crystal & case & theory & result & observed \\
\hline
ε-TiH$_{2}$ & biaxially strained by -0.8% in the (001) plane & vdW-DF2 & volume per atom 7.6 Å^3/atom & unstrained TiH2 (I4/mmm): volume = 7.25 Å³/atom (diffraction) \\
MoHfS$_{4}$ & sheet, ε$_{biax}$ = +0.75% in plane & rev-vdW-DF2 & mean density of states in a window of roughly ±0.2 eV centred on E$_{F}$ 0.536 states/eV per atom; strain energy per atom 1.406 meV atom⁻¹; average in-plane stress σ$_{2D}$ (+ tensile, − compressive) 0.997 N/m & - \\